First-principles data

With GGA-PBEsol, we obtain for the (11-20) face of Al2In2NP3 [P3m1] (7.7 Å film) a conduction band minimum below the vacuum level of 4.3 eV.
Calculations on SnPbSe2 [Pmc21] with HSE yield a calculated energy band gap of 1.0 eV.
With LDA, we obtain for the (001) face of Pt2Th [I4/mmm] (21.5 Å film) a density of states within about 0.2 eV of the Fermi energy of 0.331 states/eV per atom.
With r²SCAN, we obtain for the (110) face of SnGa2Te [I-42d] (13.1 Å film) a surface energy γ of 0.5 J m-2.
With GGA-PBEsol, we obtain for a film, in (001) orientation, of AgYS2 (about 12 Å thick (on the ordered crystal's own axes), with Te for the outermost S) a nearest-neighbor distance averaged over all atoms of 2.644 Å, a thickness between the outermost atoms of 11.49 Å and a substituent–host NN distance in the slab of 2.783 Å.
With r²SCAN, we obtain for In3Sc6CdMg2 [C2/m] a V/N of 22 A^3/atom.
Calculations on NiMoB2 [P2_1/m] with r2SCAN+rVV10 yield a calculated energy band gap of 0.0 eV.
With BEEF-vdW, we obtain for the (110) face of Heusler GaNi2Zr (8.5 Å film) a calculated energy band gap of 0.0 eV. Experimentally, bulk GaNi2Zr (Fm-3m) has a band gap of 0 eV (a metal, no gap).
With r²SCAN, we obtain for NbLaPO [P4/nmm] a calculated energy band gap of 0.0 eV.
With HSE12s, we obtain for Hf_La in CuIr2La2 [C2/m] (1 in 12) a density of states within about 0.4 eV of the Fermi energy of 0.477 states/eV per atom.
Calculations on Se substituting for Te in Ga2S2Te [I41md] (1 in 6) with r²SCAN yield a substitutional energy of -0.4 eV.
Calculations on Ga_Mg in rock-salt magnesium selenide [Fm-3m] (1 in 16) with r²SCAN yield a substitutional energy of 2.7 eV.
Calculations on Pd_Mg in dimagnesium carbide [Fm-3m] (2.5% Pd) with r²SCAN yield a net magnetic moment of the simulation cell (spin only) of 2 Bohr magnetons and a largest atomic spin magnetic moment of 0.395 Bohr magnetons.
Calculations on Ni_Co in Pd9CoFe2 [P4/mmm] (1 in 4) with r²SCAN yield a net magnetic moment of the simulation cell (spin only) of 46.1 Bohr magnetons and a largest atomic spin magnetic moment of 3.575 Bohr magnetons.
With r²SCAN, we obtain for CaV2O4 [Cmcm] a density of states within about 0.4 eV of the Fermi energy of 0.400 states/eV per atom, a spin polarization near E_F of 99.30 % and a largest atomic spin magnetic moment of 1.608 Bohr magnetons. Measurements on CaV2O4 (antiferromagnetic low-temperature phase, P21/c) find an ordered moment of 1.06 μB (for V, neutron powder diffraction).
Calculations on the (10-10) face of OsHfAs [P-62m] (16.9 Å film) with HSE (remark: doubtful: it includes the strain energy of another functional's geometry) yield a surface energy γ of 2.2 J m-2.